| formula | symmetry | case | method | result | lab value |
|---|---|---|---|---|---|
| LiMgPtSb (lithium magnesium platinum antimonide) | F-43m | - | DFT-r2SCAN | a 6.480 Å; calculated density 8.497 g/cm³; ⟨dNN⟩ 2.806 Å; minimum atomic pair distance r_min 2.806 Å | a = 6.308 Å (filled zincblende type) |
| TaMoN | P4/nmm | Nb substituting for Ta, 1 in 8 | DFT-r2SCAN | a 3.078 Å; lattice constant c 7.814 Å; average bond length at the dopant site (5 nearest neighbors) 2.231 Å; change in cell volume per atom 0.075 % | - |
| intermetallic Mo₆PtAg | Pm-3 | substitutional Ni impurity at the Pt site (Ni_Pt), site fraction 1/4 | DFT-r2SCAN | a 4.991 Å; average bond length at the dopant site (12 nearest neighbors) 2.732 Å; change in cell volume per atom -0.782 % | - |
| LaY₃O₆ (lanthanum yttrium oxide) | R3 | - | DFT-r2SCAN | a 5.894 Å; lattice constant c 15.16 Å | - |
| α-PbO2-type GeO2 | Pbcn | Ta substituting for Ge, 12.5% Ta | DFT-r2SCAN | a 4.409 Å; lattice constant b 5.392 Å; lattice constant c 4.858 Å; average bond length at the dopant site (6 nearest neighbors) 1.991 Å; change in cell volume per atom 5.445 % | - |
| Zn₄S₂SeTe | Pm | substitutional P impurity at the S site (P_S) (site 1 of 2), (001) biaxial strain ε = -2.4% (a {10-10} plane of the underlying hexagonal structure), substituted fraction 1/8 | DFT-PBEsol | a 6.349 Å; lattice constant b 3.866 Å; lattice constant c 7.000 Å; average bond length at the dopant site (4 nearest neighbors) 2.282 Å; change in cell volume per atom 0.109 % | - |
| body-centered cubic Au | - | - | DFT-r2SCAN | a 3.280 Å; calculated density 18.54 g/cm³; ⟨dNN⟩ 2.841 Å; average bond length from Au to its 8 closest atoms 2.841 Å | Au (fcc, Fm-3m): density 19.28 g/cm³ |
| ScPdIn2 | C2/m | - | DFT-r2SCAN | a 6.389 Å; lattice constant b 6.389 Å; lattice constant c 8.543 Å; calculated density 7.824 g/cm³; ⟨dNN⟩ 2.890 Å; lattice angle β of the conventional cell 111.9 deg | - |
| SnSi₂Ge₃ | Pm | substitutional Ga impurity at the Si site (Ga_Si) (site 4 of 4), Ga doping level: 12.5% | DFT-r2SCAN | a 7.083 Å; lattice constant b 4.011 Å; lattice constant c 9.976 Å; average bond length at the dopant site (4 nearest neighbors) 2.452 Å; change in cell volume per atom 0.388 % | - |
| BaPt₂Sb₂ (barium platinum antimonide) | C2/m | - | DFT-r2SCAN | a 6.797 Å; lattice constant b 6.841 Å; lattice constant c 10.48 Å | a = 6.702, b = 6.752, c = 10.474 Å (polycrystal, 295 K, powder X-ray diffraction, on the paper's own axes) |
| intermetallic Y₃Rh₂Au₃ | - | (10-10) slab, ~12 Å thick, indexed on the ordered crystal's axes | DFT-PBEsol | a 3.656 Å; lattice constant b 7.122 Å; ⟨dNN⟩ 2.773 Å; z_max − z_min of the atomic positions 10.71 Å | - |
| intermetallic Ca₃Cu₈Ga₃ | P-1 | - | DFT-r2SCAN | a 4.208 Å; lattice constant b 7.800 Å; lattice constant c 7.971 Å | - |